Calculated properties

K3OI [Pm-3m, no. 221]
functional: r2SCAN+D4
mean atomic volume: 29 Å^3/atom
lab value: volume = 29.49 Å³/atom (diffraction)

MgCdHgSe3 [Cm, no. 8]
functional: r²SCAN
computed minimum direct band gap: 1.058 eV